Relaxed structures from a DFT study of Ce on Si's site in ZrSiO4 (I41/amd)

They can include metastable forms and reference structures, such as a clean host or a free molecule. Learned potentials proposed many of the starting structures, and made any amorphous part.

A periodic cell (CeO64Si15Zr16, charge +1, atomic moments summing to 0.9 μB), relaxed in r2SCAN with forces of up to 0.14 eV/Å left:
96
Lattice="6.6226 -6.6226 5.988 6.6226 6.6226 5.988 -6.6226 -6.6226 5.988" pbc="T T T"
O 0.408 0.277 0.814
O -1.157 -1.415 2.601
O 1.241 -1.686 2.651
Si 0.031 -1.634 3.721
Zr 3.213 1.655 3.741
O 3.309 -0.442 4.146
O 3.359 -2.893 4.18
O -0.038 -2.864 4.766
O -0.007 -0.4 4.782
Zr -0.006 -4.97 5.213
Si 3.326 -1.655 5.226
O -4.477 -4.882 5.571
O -2.079 -4.966 5.667
O 2.108 -4.981 5.659
O 4.604 -5.027 5.73
O 4.533 1.648 5.653
O 2.123 1.663 5.732
O 2.094 -1.656 6.282
O 4.538 -1.643 6.307
Zr 6.67 4.836 6.621
Si -3.328 -4.959 6.717
Si 3.316 -4.954 6.719
Zr -0.005 -1.66 6.703
Zr 6.638 -1.709 6.691
Si 3.358 1.66 6.763
O 6.648 -3.761 6.962
O -0.032 -6.177 7.115
O -0.031 -3.748 7.115
O 6.615 0.4 7.154
O 6.6 2.83 7.162
O -3.379 -6.195 7.766
O 3.451 -6.14 7.846
O -3.357 -3.754 7.802
O 3.333 -3.751 7.807
O 3.359 0.441 7.824
O 3.387 2.894 7.812
Zr -3.297 -8.275 8.217
Zr 3.322 -8.278 8.218
Ce 6.093 -5.349 8.202
Si -0.114 -4.963 8.183
Zr 3.32 -1.641 8.219
Si 6.638 1.606 8.232
O -1.207 -8.238 8.611
O 1.249 -8.196 8.626
O -1.227 -1.728 8.602
O 1.226 -1.719 8.597
O 7.844 -1.681 8.629
O 5.405 -1.755 8.668
O -1.3 -4.983 9.273
O 1.114 -4.985 9.251
O 5.423 1.637 9.306
O 7.852 1.645 9.306
O 7.774 -4.981 9.456
Si 0.012 -8.242 9.675
Si 0 -1.709 9.655
Si 6.643 -1.68 9.719
Zr 9.938 1.646 9.726
Zr 3.355 1.667 9.731
Zr 3.067 -4.938 9.768
O 5.144 -4.697 9.821
O 3.385 -9.448 10.107
O 3.233 -2.874 10.14
O 3.321 -0.434 10.147
O 9.964 -0.439 10.142
O 3.298 -7.009 10.159
O 9.923 -2.881 10.158
O 0.02 -9.485 10.695
O 0.01 -2.929 10.746
O -0.016 -0.465 10.666
O -0.002 -7.053 10.778
O 6.63 -0.43 10.764
O 6.712 -2.845 10.852
Zr 0.079 -11.565 11.095
Si 3.324 -8.25 11.208
Zr -0.076 -5.015 11.216
Si 3.326 -1.661 11.208
Si 9.959 -1.652 11.214
Zr 6.695 -4.928 11.353
O 2.064 -4.951 11.665
O 4.595 -4.995 11.887
O 2.095 -8.286 12.261
O 4.531 -8.249 12.286
O 2.116 -1.727 12.278
O 4.549 -1.678 12.269
O 11.189 -1.661 12.278
O 8.759 -1.603 12.312
Zr 6.64 -1.63 12.694
Si 3.256 -4.965 12.778
O 6.668 -6.2 13.174
O 6.684 -3.714 13.191
O 3.23 -6.198 13.821
O 3.244 -3.746 13.838
Zr 3.302 -8.297 14.204
Si 6.639 -4.964 14.216
O 7.885 -4.957 15.248
O 5.405 -4.959 15.263

A periodic cell (CeO168Si41Zr42), relaxed in r2SCAN with forces of up to 0.10 eV/Å left:
252
Lattice="-13.2452 0 5.988 -6.6226 -13.2452 0 3.3113 3.3113 14.9701" pbc="T T T"
O -4.552 -8.281 0.309
Si -3.322 -4.966 0.749
O -6.63 -12.784 0.989
O -9.917 -12.804 1.829
O -3.34 -6.199 1.814
O -3.316 -3.752 1.825
Ce -6.125 -11.093 2.247
Si -6.627 -4.93 2.245
Zr -3.296 -1.643 2.247
O -5.455 -8.451 2.604
O -7.862 -8.272 2.654
O -5.393 -1.642 2.678
O -1.216 -1.636 2.668
O -12.024 -11.577 3.329
O -7.842 -4.959 3.319
O -5.405 -4.958 3.311
O -7.819 -11.595 3.506
Si -6.647 -8.289 3.726
Zr -9.941 -4.967 3.746
Zr -3.314 -4.962 3.738
Zr -9.849 -11.594 3.769
Si -6.613 -1.648 3.75
O -3.363 -7.083 4.148
O -9.937 -9.498 4.161
O -9.938 -7.058 4.17
O -9.93 -2.867 4.169
O -3.305 -2.881 4.169
O -3.306 -0.443 4.18
O -6.571 -9.551 4.756
O -13.256 -9.492 4.823
O -13.255 -7.06 4.825
O -6.593 -7.077 4.789
O -6.615 -2.876 4.812
O -6.627 -0.433 4.826
O -0.08 -0.51 4.91
Zr -13.23 -11.586 5.236
Si -9.933 -8.283 5.234
Zr -6.628 -4.964 5.229
Si -9.937 -1.652 5.248
Si -3.312 -1.663 5.247
Zr -6.64 -11.672 5.347
Zr -13.248 -4.955 5.259
O -15.352 -11.556 5.687
O -11.164 -11.582 5.677
O -8.726 -11.601 5.748
O -17.829 -11.535 5.726
O -11.154 -4.97 5.666
O -8.715 -4.971 5.661
O -4.537 -4.971 5.651
O -2.098 -4.981 5.651
O -15.363 -8.323 6.329
O -11.148 -8.283 6.315
O -8.702 -8.296 6.295
O -4.533 -8.297 6.325
O -11.152 -1.657 6.321
O -8.713 -1.66 6.314
O -4.539 -1.658 6.311
O -2.107 -1.684 6.337
Zr -13.243 -8.277 6.731
Zr -6.618 -8.296 6.736
Si -9.935 -4.97 6.736
Si -3.317 -4.971 6.722
Zr -6.626 -1.658 6.739
Zr -13.248 -1.571 6.717
Si -16.562 -11.611 6.752
Si -9.967 -11.589 6.768
O -6.636 -6.201 7.14
O -6.632 -3.759 7.144
O -13.236 -10.368 7.169
O -6.64 -10.373 7.186
O -13.258 -6.194 7.164
O -13.244 -3.742 7.167
O -6.614 0.438 7.166
O 0 0.412 7.221
O -9.958 -10.366 7.836
O -9.934 -6.194 7.802
O -3.317 -6.19 7.79
O -9.938 -3.753 7.81
O -3.323 -3.751 7.794
O -9.927 0.419 7.824
O -3.342 0.437 7.835
O -16.727 -10.419 7.875
Si -13.214 -11.59 8.235
Zr -16.557 -8.276 8.232
Zr -9.937 -8.281 8.237
Zr -3.307 -8.276 8.239
Si -13.252 -4.962 8.227
Si -6.637 -4.98 8.215
Zr -9.937 -1.665 8.246
Zr -3.315 -1.649 8.235
Si 0.013 1.657 8.263
O -7.846 -8.278 8.648
O -7.838 -1.667 8.647
O -14.482 -8.306 8.661
O -12.038 -8.282 8.655
O -5.407 -8.281 8.658
O -1.219 -1.673 8.666
O -12.018 -1.602 8.691
O -5.406 -1.649 8.655
O -14.428 -11.584 9.313
O -12.004 -11.589 9.317
O -14.476 -4.987 9.297
O -12.033 -4.988 9.302
O -7.853 -4.974 9.292
O -5.415 -4.978 9.277
O -1.21 1.656 9.325
O 1.242 1.671 9.312
O -18.449 -12.038 9.715
Zr -9.916 -11.584 9.742
Si -13.254 -8.293 9.729
Si -6.63 -8.279 9.727
Zr -9.945 -4.978 9.728
Zr -3.317 -4.945 9.687
Si -13.255 -1.656 9.743
Si -6.625 -1.651 9.726
Si 0.004 -1.658 9.733
Zr -16.437 -11.646 9.891
O -3.302 -7.04 10.139
O -3.323 -2.851 10.133
O -16.561 -9.518 10.17
O -9.936 -9.494 10.164
O -9.946 -7.063 10.15
O -9.947 -2.902 10.167
O -9.8 -0.479 10.2
O -3.305 -0.418 10.158
O -13.246 -9.51 10.805
O -6.639 -9.498 10.797
O -13.262 -7.073 10.795
O -6.641 -7.055 10.791
O -13.242 -2.911 10.78
O -6.628 -2.871 10.791
O -6.627 -0.432 10.804
O 0.006 -0.436 10.802
Si -16.569 -8.29 11.231
Si -9.948 -8.274 11.231
Si -3.31 -8.262 11.204
Zr -13.246 -4.983 11.215
Zr -6.635 -4.963 11.204
Si -3.31 -1.641 11.219
Zr -6.567 1.652 11.244
Zr 0.011 1.653 11.232
Si -9.911 -1.698 11.255
O -11.162 -4.982 11.649
O -8.726 -4.978 11.646
O -4.542 -4.899 11.587
O -2.086 -4.865 11.572
O -15.276 -11.601 11.72
O -4.509 1.67 11.663
O -2.079 1.665 11.658
O -17.733 -11.535 11.818
O -4.555 -8.265 12.245
O -15.341 -8.275 12.292
O -11.169 -8.276 12.299
O -8.732 -8.266 12.305
O -11.145 -1.653 12.309
O -8.704 -1.703 12.337
O -4.53 -1.629 12.291
O -2.09 -1.637 12.29
Si -3.306 -4.899 12.63
Zr -13.249 -8.284 12.726
Zr -6.657 -8.282 12.713
Si -9.943 -4.973 12.722
Zr -13.249 -1.69 12.739
Zr -6.62 -1.657 12.727
Zr 0.004 -1.658 12.725
Si -3.289 1.682 12.733
Si -9.868 1.662 12.812
O -6.64 -10.385 13.129
O -13.239 -6.202 13.139
O -6.621 -6.177 13.139
O -13.24 -3.767 13.135
O -6.671 -3.739 13.111
O -13.217 -10.372 13.161
O -6.587 0.434 13.163
O 0.002 0.428 13.155
O -3.257 -6.138 13.63
O -3.32 -3.685 13.725
O -9.923 -10.349 13.804
O -9.948 -6.189 13.797
O -9.946 -3.756 13.798
O -3.299 0.462 13.8
O -16.452 -10.362 13.865
O -9.863 0.426 13.855
Zr -3.392 -8.292 14.115
Zr -9.944 -8.265 14.235
Si -13.242 -4.983 14.208
Si -6.666 -4.945 14.194
Zr -9.926 -1.669 14.244
Zr -3.311 -1.595 14.207
Si -6.595 1.654 14.235
Si 0 1.655 14.219
O -5.475 -8.358 14.556
O -14.463 -8.275 14.646
O -5.394 -1.66 14.648
O -1.229 -1.647 14.645
O -12.03 -8.279 14.652
O -7.874 -8.268 14.669
O -12.02 -1.672 14.653
O -7.831 -1.661 14.659
O -5.447 -4.832 15.25
O -14.467 -4.974 15.264
O -12.031 -4.974 15.291
O -7.869 -4.98 15.284
O -7.807 1.651 15.314
O -5.377 1.663 15.306
O -1.216 1.666 15.296
O 1.217 1.656 15.288
Zr -3.369 -4.843 15.553
Si -13.248 -8.279 15.723
Si -6.622 -8.287 15.71
O -3.756 -6.856 15.734
Zr -9.945 -4.972 15.722
Si -6.612 -1.656 15.726
Zr -9.906 1.647 15.744
Zr -3.297 1.687 15.735
O -16.553 -9.492 16.147
O -3.307 -2.831 16.135
O -3.314 -0.4 16.147
O -9.944 -9.485 16.159
O -9.954 -7.051 16.156
O -9.932 -2.887 16.154
O -9.931 -0.454 16.159
O -13.243 -9.494 16.801
O -13.253 -7.057 16.791
O -6.571 -7.05 16.763
O -13.235 -2.874 16.796
O -6.63 -2.869 16.806
O -6.603 -0.434 16.796
Si -9.932 -8.267 17.235
Zr -13.246 -4.96 17.199
Zr -6.634 -4.969 17.206
Si -9.934 -1.669 17.23
Zr -6.607 1.656 17.223
O -11.159 -4.963 17.645
O -8.719 -4.968 17.646
O -11.147 1.615 17.626
O -8.702 1.619 17.629
O -4.524 1.67 17.653
O -15.338 -8.28 18.267
O -11.163 -8.272 18.303
O -11.155 -1.665 18.3
O -8.715 -1.663 18.299
Zr -13.255 -8.268 18.713
Si -9.939 -4.963 18.716
Si -9.928 1.618 18.695
O -13.264 -6.183 19.121
O -13.246 -3.747 19.144
O -6.636 2.892 19.158
O -9.94 2.866 19.704
O -9.927 0.425 19.787
Si -13.259 -4.975 20.203
O -12.034 -1.667 20.641

A periodic cell (CeO168Si41Zr42, charge +2), relaxed in r2SCAN with forces of up to 0.17 eV/Å left:
252
Lattice="-13.2452 0 5.988 -6.6226 -13.2452 0 3.3113 3.3113 14.9701" pbc="T T T"
O -4.561 -8.146 0.332
Si -3.322 -4.954 0.76
O -6.626 -12.734 0.993
O -9.927 -12.795 1.837
O -3.342 -6.173 1.84
O -3.306 -3.731 1.827
Ce -6.616 -10.989 2.127
Si -6.621 -4.745 2.307
Zr -3.306 -1.638 2.259
O -7.806 -8.359 2.648
O -5.445 -8.358 2.643
O -5.394 -1.602 2.691
O -1.212 -1.612 2.671
O -12.028 -11.544 3.325
O -7.843 -4.864 3.349
O -5.398 -4.86 3.346
O -7.905 -11.655 3.504
Zr -9.967 -11.602 3.812
Si -6.624 -8.267 3.79
Zr -9.942 -4.95 3.762
Zr -3.3 -4.947 3.76
Si -6.616 -1.613 3.761
O -9.937 -9.492 4.165
O -9.897 -7.062 4.16
O -3.352 -7.065 4.155
O -9.936 -2.869 4.176
O -3.298 -2.865 4.175
O -3.326 -0.432 4.196
O -13.252 -9.5 4.829
O -6.62 -9.539 4.774
O -13.252 -7.078 4.826
O -6.624 -7.035 4.803
O -6.619 -2.838 4.832
O -6.624 -0.402 4.837
O -0.005 -0.46 4.871
Si -9.924 -8.276 5.245
Si -9.936 -1.647 5.245
Zr -13.265 -11.578 5.27
Zr -6.627 -11.65 5.331
Zr -13.249 -5.008 5.263
Zr -6.624 -4.922 5.275
Si -3.313 -1.656 5.261
O -17.81 -11.656 5.622
O -15.363 -11.556 5.688
O -11.175 -11.577 5.693
O -8.736 -11.582 5.742
O -11.155 -4.982 5.671
O -8.715 -4.963 5.676
O -4.533 -4.962 5.672
O -2.096 -4.966 5.666
O -15.361 -8.301 6.335
O -11.147 -8.268 6.314
O -8.701 -8.289 6.312
O -4.545 -8.294 6.303
O -4.535 -1.657 6.329
O -2.096 -1.654 6.335
O -11.163 -1.648 6.311
O -8.72 -1.641 6.321
Si -16.607 -11.608 6.727
Zr -13.234 -8.282 6.745
Si -9.937 -4.965 6.745
Si -3.312 -4.964 6.74
Si -9.965 -11.581 6.782
Zr -6.625 -8.275 6.777
Zr -13.241 -1.667 6.75
Zr -6.624 -1.641 6.756
O -13.246 -10.36 7.174
O -6.627 -10.37 7.18
O -13.257 -6.195 7.175
O -6.623 -6.184 7.167
O -13.248 -3.75 7.182
O -6.627 -3.743 7.17
O -6.63 0.447 7.179
O -0.001 0.426 7.203
O -16.778 -10.37 7.781
O -9.965 -10.357 7.845
O -9.933 -6.184 7.816
O -3.313 -6.187 7.807
O -3.312 -3.75 7.821
O -9.947 -3.741 7.813
O -9.941 0.441 7.823
O -3.347 0.442 7.844
Si -13.243 -11.579 8.248
Zr -16.522 -8.267 8.238
Zr -3.305 -8.289 8.207
Si -13.248 -4.972 8.247
Si -6.626 -4.965 8.243
Zr -9.933 -1.653 8.243
Zr -3.313 -1.648 8.244
Zr -9.935 -8.268 8.253
Si 0 1.66 8.26
O -14.468 -8.287 8.666
O -12.029 -8.271 8.66
O -7.84 -8.262 8.661
O -5.404 -8.279 8.662
O -7.843 -1.651 8.668
O -5.405 -1.652 8.671
O -1.221 -1.661 8.672
O -12.031 -1.615 8.661
O -14.471 -11.557 9.303
O -12.031 -11.583 9.325
O -14.472 -4.976 9.312
O -12.029 -4.976 9.316
O -7.846 -4.961 9.314
O -5.406 -4.965 9.313
O -1.223 1.656 9.322
O 1.228 1.664 9.313
O -18.593 -11.679 9.492
Zr -9.935 -11.575 9.747
Si -13.242 -8.275 9.739
Si -6.624 -8.274 9.739
Zr -9.941 -4.962 9.732
Zr -3.315 -4.965 9.702
Si -0.001 -1.657 9.741
Si -13.245 -1.642 9.743
Si -6.624 -1.649 9.742
Zr -16.526 -11.615 9.79
O -16.558 -9.5 10.144
O -3.324 -7.057 10.141
O -9.93 -9.482 10.172
O -9.933 -7.047 10.162
O -9.941 -2.878 10.163
O -3.309 -2.878 10.173
O -9.914 -0.447 10.175
O -3.309 -0.428 10.168
O -13.242 -9.492 10.81
O -6.653 -9.498 10.8
O -13.252 -7.054 10.806
O -6.615 -7.056 10.816
O -13.248 -2.882 10.794
O -6.62 -2.868 10.815
O -6.625 -0.427 10.813
O -0.003 -0.438 10.815
Si -3.318 -8.316 11.146
Zr -13.23 -11.579 11.238
Si -16.566 -8.283 11.221
Si -9.936 -8.261 11.238
Zr -13.245 -4.965 11.235
Zr -6.645 -4.957 11.227
Si -9.932 -1.667 11.245
Si -3.308 -1.647 11.23
Zr 0.002 1.657 11.229
O -17.76 -11.605 11.72
O -15.317 -11.604 11.664
O -11.155 -4.96 11.661
O -8.713 -4.964 11.66
O -2.088 -4.964 11.682
O -4.537 -4.938 11.652
O -4.523 1.691 11.66
O -2.082 1.684 11.658
O -4.549 -8.412 12.203
O -15.346 -8.272 12.291
O -11.153 -8.255 12.312
O -8.715 -8.252 12.314
O -11.149 -1.662 12.319
O -8.71 -1.666 12.315
O -4.519 -1.642 12.317
O -2.096 -1.643 12.318
Zr -13.243 -8.27 12.728
Zr -6.646 -8.274 12.714
Si -9.935 -4.958 12.726
Si -3.324 -4.88 12.692
Zr -13.245 -1.676 12.745
Zr -6.629 -1.644 12.729
Zr 0.011 -1.647 12.728
Si -9.902 1.641 12.749
Si -3.3 1.719 12.72
O -6.609 -10.364 13.147
O -13.234 -10.36 13.153
O -13.249 -6.184 13.156
O -6.586 -6.179 13.167
O -13.251 -3.752 13.158
O -6.622 -3.739 13.152
O -6.596 0.443 13.159
O 0 0.44 13.162
O -3.547 -6.351 13.573
O -16.518 -10.377 13.797
O -9.918 -10.319 13.801
O -9.927 -6.172 13.805
O -3.299 -3.753 13.834
O -9.922 -3.747 13.807
O -9.893 0.424 13.822
O -3.301 0.497 13.789
Zr -3.322 -8.558 13.989
Zr -9.935 -8.239 14.232
Si -13.25 -4.97 14.232
Si -6.597 -4.949 14.231
Zr -9.929 -1.666 14.236
Zr -3.307 -1.51 14.19
Si -6.603 1.668 14.226
Si 0.009 1.666 14.227
O -14.462 -8.267 14.646
O -5.37 -8.313 14.617
O -12.021 -8.257 14.655
O -7.824 -8.244 14.667
O -12.022 -1.666 14.662
O -7.822 -1.667 14.657
O -5.374 -1.64 14.659
O -1.239 -1.633 14.662
O -3.253 -6.567 14.997
O -14.467 -4.969 15.31
O -12.027 -4.964 15.303
O -7.811 -4.984 15.317
O -5.362 -4.867 15.295
O -7.819 1.657 15.298
O -5.382 1.681 15.298
O -1.209 1.687 15.302
O 1.234 1.664 15.294
Si -13.244 -8.268 15.721
Si -6.585 -8.286 15.713
Zr -9.94 -4.959 15.71
Si -6.602 -1.649 15.728
Zr -9.917 1.626 15.701
Zr -3.299 1.757 15.728
Zr -3.314 -4.556 15.813
O -16.539 -9.527 16.079
O -9.926 -0.467 16.147
O -9.935 -9.445 16.16
O -9.937 -7.025 16.157
O -9.924 -2.897 16.153
O -3.311 -2.653 16.197
O -3.306 -0.289 16.151
O -13.229 -9.49 16.791
O -13.25 -7.054 16.806
O -6.434 -7.052 16.773
O -13.253 -2.875 16.805
O -6.582 -2.871 16.805
O -6.607 -0.432 16.8
Si -9.94 -8.234 17.236
Zr -13.235 -4.959 17.222
Zr -6.658 -4.957 17.224
Si -9.93 -1.68 17.225
Zr -6.605 1.662 17.214
O -11.15 1.571 17.616
O -8.702 1.575 17.614
O -11.158 -4.977 17.651
O -8.714 -4.975 17.651
O -4.523 1.701 17.658
O -15.341 -8.347 18.21
O -11.16 -8.252 18.308
O -11.151 -1.681 18.294
O -8.707 -1.688 18.291
Zr -13.235 -8.276 18.705
Si -9.941 -4.98 18.72
Si -9.926 1.493 18.662
O -13.229 -3.739 19.139
O -6.628 2.881 19.135
O -13.307 -6.181 19.169
O -9.927 2.718 19.718
O -9.927 0.342 19.787
Si -13.267 -4.943 20.224
O -12.038 -1.669 20.646

A periodic cell (CeO168Si41Zr42, charge -2, atomic moments summing to 1.6 μB), relaxed in r2SCAN with forces of up to 0.13 eV/Å left:
252
Lattice="-13.2452 0 5.988 -6.6226 -13.2452 0 3.3113 3.3113 14.9701" pbc="T T T"
O -4.509 -8.28 0.321
Si -3.315 -4.965 0.751
O -6.585 -12.765 0.999
O -9.935 -12.816 1.838
O -3.313 -6.174 1.829
O -3.316 -3.74 1.817
Ce -6.062 -10.812 2.202
Si -6.627 -4.946 2.24
Zr -3.292 -1.647 2.247
O -7.867 -8.312 2.676
O -5.438 -8.266 2.661
O -5.395 -1.644 2.677
O -1.216 -1.633 2.667
O -12.03 -11.585 3.328
O -7.843 -4.959 3.32
O -5.41 -4.967 3.318
O -7.819 -11.55 3.503
Si -6.648 -8.242 3.743
Zr -9.939 -4.976 3.745
Zr -3.31 -4.981 3.73
Si -6.614 -1.649 3.747
Zr -9.8 -11.598 3.761
O -9.95 -9.503 4.159
O -9.931 -7.061 4.175
O -3.321 -7.068 4.18
O -9.935 -2.875 4.163
O -3.306 -2.892 4.17
O -3.298 -0.453 4.184
O -13.244 -9.491 4.818
O -6.541 -9.51 4.769
O -13.239 -7.052 4.821
O -6.651 -7.049 4.828
O -6.611 -2.875 4.812
O -6.627 -0.438 4.826
O -0.093 -0.521 4.906
Zr -13.223 -11.585 5.228
Si -9.935 -8.292 5.232
Zr -6.624 -4.959 5.238
Si -9.935 -1.663 5.246
Si -3.31 -1.674 5.245
Zr -6.616 -11.676 5.275
Zr -13.246 -4.941 5.266
O -15.34 -11.579 5.68
O -11.161 -11.595 5.683
O -17.805 -11.518 5.724
O -11.146 -4.975 5.666
O -8.71 -4.966 5.667
O -4.534 -4.977 5.657
O -2.088 -4.979 5.66
O -8.714 -11.618 5.757
O -15.324 -8.31 6.301
O -11.146 -8.287 6.318
O -8.707 -8.311 6.299
O -4.527 -8.282 6.335
O -11.146 -1.669 6.32
O -8.705 -1.686 6.305
O -4.536 -1.667 6.312
O -2.107 -1.7 6.339
Zr -13.25 -8.276 6.74
Zr -6.618 -8.302 6.735
Si -9.93 -4.975 6.738
Si -3.312 -4.977 6.722
Zr -6.626 -1.657 6.739
Zr -13.244 -1.485 6.719
Si -16.547 -11.63 6.757
Si -9.96 -11.602 6.765
O -13.234 -10.375 7.169
O -6.636 -10.372 7.177
O -13.244 -6.188 7.167
O -6.629 -6.201 7.159
O -6.622 -3.759 7.154
O -13.239 -3.735 7.161
O -6.614 0.428 7.17
O 0.004 0.403 7.206
O -9.955 -10.379 7.836
O -9.925 -6.202 7.802
O -3.31 -6.194 7.794
O -9.93 -3.764 7.817
O -3.322 -3.758 7.796
O -9.888 0.381 7.805
O -3.34 0.423 7.837
O -16.652 -10.444 7.881
Si -13.226 -11.596 8.238
Zr -16.576 -8.293 8.23
Zr -9.936 -8.292 8.229
Zr -3.308 -8.279 8.247
Si -6.629 -4.98 8.225
Si -13.244 -4.949 8.223
Zr -9.938 -1.669 8.246
Zr -3.316 -1.659 8.233
Si 0.009 1.65 8.239
O -7.847 -8.284 8.649
O -7.831 -1.685 8.647
O -14.459 -8.299 8.655
O -12.019 -8.286 8.666
O -5.405 -8.282 8.663
O -5.401 -1.656 8.658
O -1.218 -1.679 8.664
O -12.006 -1.619 8.699
O -14.426 -11.604 9.326
O -12.005 -11.597 9.312
O -14.462 -4.974 9.303
O -12.024 -4.988 9.302
O -7.845 -4.974 9.302
O -5.407 -4.977 9.288
O -1.213 1.646 9.31
O 1.236 1.662 9.299
O -18.451 -12.05 9.69
Si -13.248 -8.293 9.727
Si -6.632 -8.282 9.725
Zr -9.938 -4.988 9.728
Zr -3.308 -4.955 9.691
Si -13.251 -1.658 9.735
Si -6.622 -1.663 9.727
Si 0.006 -1.665 9.728
Zr -3.302 1.649 9.738
Zr -16.501 -11.663 9.88
O -3.293 -7.048 10.143
O -3.327 -2.859 10.132
O -16.576 -9.524 10.184
O -9.933 -9.507 10.164
O -9.941 -7.072 10.15
O -9.937 -2.923 10.179
O -9.782 -0.503 10.195
O -3.308 -0.432 10.157
O -13.241 -9.51 10.807
O -6.643 -9.506 10.789
O -13.253 -7.076 10.801
O -6.647 -7.058 10.789
O -13.238 -2.912 10.778
O -6.621 -2.883 10.792
O -6.622 -0.448 10.807
O 0.004 -0.443 10.794
Si -16.564 -8.292 11.234
Si -9.95 -8.285 11.228
Si -3.311 -8.267 11.22
Zr -13.243 -4.983 11.209
Zr -6.618 -4.975 11.216
Si -3.309 -1.653 11.222
Zr -6.59 1.646 11.231
Zr 0.001 1.641 11.219
Si -9.905 -1.71 11.254
O -2.069 -4.846 11.538
O -11.156 -4.991 11.647
O -4.521 -4.93 11.6
O -2.093 1.639 11.647
O 2.089 1.607 11.626
O -15.282 -11.61 11.723
O -8.717 -4.997 11.654
O -4.522 1.654 11.66
O -17.74 -11.538 11.833
O -4.569 -8.249 12.243
O -15.338 -8.291 12.303
O -11.171 -8.286 12.295
O -8.737 -8.276 12.302
O -11.14 -1.658 12.305
O -8.702 -1.713 12.341
O -4.532 -1.644 12.289
O -2.084 -1.644 12.283
Si -3.264 -4.91 12.63
Zr -13.253 -8.291 12.725
Zr -6.66 -8.305 12.714
Si -9.94 -4.983 12.722
Zr -13.249 -1.685 12.728
Zr -6.616 -1.664 12.728
Zr 0.004 -1.667 12.725
Si -3.3 1.656 12.73
Si -9.869 1.659 12.812
O -6.682 -10.416 13.094
O -13.232 -6.206 13.138
O -13.227 -3.769 13.132
O -6.677 -3.752 13.103
O -13.223 -10.378 13.16
O -6.604 -6.192 13.157
O -6.598 0.426 13.162
O 0.005 0.414 13.15
O -3.123 -6.159 13.592
O -3.298 -3.692 13.705
O -9.931 -10.366 13.794
O -9.959 -6.2 13.794
O -9.951 -3.761 13.792
O -3.306 0.44 13.799
O -16.456 -10.366 13.87
O -9.863 0.421 13.857
Zr -9.951 -8.278 14.233
Zr -3.425 -8.274 14.168
Si -13.235 -4.985 14.203
Si -6.669 -4.948 14.202
Zr -9.926 -1.673 14.242
Zr -3.309 -1.64 14.222
Si -6.601 1.647 14.232
Si -0.006 1.647 14.211
O -5.54 -8.518 14.522
O -12.036 -8.286 14.649
O -12.018 -1.673 14.648
O -5.407 -1.659 14.641
O -1.22 -1.649 14.643
O -14.466 -8.282 14.65
O -7.903 -8.271 14.67
O -7.836 -1.672 14.659
O -14.463 -4.978 15.25
O -12.028 -4.977 15.288
O -7.896 -4.986 15.265
O -5.489 -4.777 15.276
O -7.813 1.647 15.31
O -5.383 1.656 15.302
O -1.224 1.661 15.286
O 1.21 1.665 15.28
O -4.024 -6.904 15.59
Zr -3.369 -4.928 15.574
Si -13.25 -8.286 15.726
Si -6.637 -8.314 15.703
Zr -9.944 -4.98 15.725
Si -6.616 -1.662 15.728
Zr -9.914 1.646 15.743
Zr -3.3 1.671 15.729
O -9.934 -2.888 16.149
O -3.333 -2.822 16.116
O -16.569 -9.496 16.151
O -9.954 -9.494 16.155
O -9.967 -7.059 16.155
O -9.932 -0.457 16.156
O -3.31 -0.4 16.157
O -6.602 -7.063 16.74
O -13.242 -9.503 16.797
O -13.254 -7.059 16.786
O -13.228 -2.881 16.786
O -6.646 -2.864 16.817
O -6.605 -0.433 16.789
Si -9.936 -8.275 17.236
Zr -13.236 -4.967 17.197
Zr -6.626 -4.983 17.192
Si -9.934 -1.672 17.229
Zr -6.613 1.654 17.223
O -11.15 -4.959 17.645
O -8.717 -4.965 17.638
O -8.71 1.62 17.622
O -4.528 1.663 17.653
O -15.329 -8.306 18.26
O -11.17 -8.278 18.298
O -11.157 -1.669 18.291
O -8.713 -1.662 18.296
Zr -13.27 -8.268 18.729
Si -9.929 -4.958 18.719
Si -9.938 1.614 18.69
O -13.243 -6.178 19.111
O -13.24 -3.751 19.133
O -6.634 2.88 19.156
O -9.964 2.861 19.693
O -9.929 0.415 19.768
Si -13.239 -4.975 20.205
O -12.031 -1.667 20.635
